Calculated properties

formula, symmetry, system, method, remark, atomic volume [Å³ per atom], experimental value
monoclinic Ti2NbMoO8, Pm, -, PET-OMat-S (machine-learned potential), -, 11.7, -
PrBi2O4I, P4/mmm, -1% uniaxial strain along [100], SevenNet-l3i5 (machine-learned potential), -, 19.8, unstrained PrBi2O4I (P4/mmm): volume = 18.94 Å³/atom (diffraction)
trigonal AgAl, P-3m1, -, rev-vdW-DF2, -, 16.8, AgAl (R-3m): volume = 17.18 Å³/atom (diffraction)
SiO2, C2, at 2.5 GPa, PBE, -, 16.6, SiO2 (P3221) at ambient pressure: volume = 12.54 Å³/atom (diffraction)
GeSi5, P3m1, +1% biaxial strain in the (0001) plane, Tersoff (force field), -, 20.7, -
NbTi2Mo3N6, P3m1, at 5 GPa, r²SCAN, -, 9.8, -
rhombohedral TiVO3, R-3, biaxially strained by -2% in the (0001) plane, SevenNet-0 (machine-learned potential), not the ground state, 10.7, -
orthorhombic SnTiSi2O8, Cmmm, -, MACE-MPA-0 (machine-learned potential), -, 9.7, -
rhombohedral caesium germanium bromide, R3m, -, PBE+D3, -, 35.8, -
trigonal MgZnO2, P3m1, biaxially strained by +2% in the (0001) plane, PBEsol, -, 12.0, -
orthorhombic Ti2TaNi2PdGe3, Amm2, biaxially strained by -0.75% in the (001) plane, SevenNet-l3i5 (machine-learned potential), -, 14.5, -
monoclinic Ca3Fe2W2O12, Pm, -, PBE+U, -, 12.4, -
rhombohedral CdPbSTe, R3m, -, PET-OMat-S (machine-learned potential), -, 27.7, -
trigonal BiVSe4, P3m1, -, PBE+D3(BJ), -, 23.3, -
rhombohedral Sb, R-3m, -, PBEsol, -, 29.7, "volume = 29.99 Å³/atom (78 K, diffraction)"
Mn3Fe3Ga2, Amm2, -1.5% biaxial strain in the (010) plane, PBEsol, -, 11.5, -
trigonal InGa2P3, P3m1, -, PBE+D3(BJ), -, 22.1, -
cubic La2MgSnO6, Fm-3m, under 10 GPa, PET-OMat-S (machine-learned potential), -, 12.3, -
HfWN2, P-6m2, P-6m2 order with 62% unlike pairs, PBE, -, 11.1, -
cubic Mg2CdWTe6, Fm-3m, -, PET-OMAD-S (machine-learned potential), -, 32.4, -
cubic Ba3Ca, Pm-3m, -, r²SCAN, -, 60.7, -
rhombohedral BiSbSe3, R3m, "R3m-ordered, unlike-pair fraction 33%", PBE+D3(BJ), -, 27.1, -
rhombohedral MgCdTi2O6, R3, -, PBE, -, 11.3, -
AuAg9In2, Cmmm, at 6 GPa, PBE, -, 17.5, -
orthorhombic Ba2CaSn3O9, Amm2, -, PBE, -, 14.2, -
monoclinic Ge7Se6Te, C2/m, under 3 GPa, r²SCAN, -, 21.8, -
orthorhombic Sc3V3Bi2, Amm2, under 1 GPa, PBE, doubtful, 19.7, -
rhombohedral GeSb2S4, R3m, -, r2SCAN+rVV10, -, 23.3, -
tetragonal Ba2HfPbO6, P4/mmm, -, SevenNet-0 (machine-learned potential), -, 15.6, -
trigonal magnesium germanium nitride (MgGeN2), P3m1, uniaxial strain ∥ [0001]: -1.5%, PBEsol, -, 11.9, -
trigonal MgZn3O4, P3m1, biaxially strained by +2.4% in the (0001) plane, PBEsol, -, 12.1, -
filled skutterudite CeRu4P12, -, under 6 GPa, r²SCAN, -, 14.9, -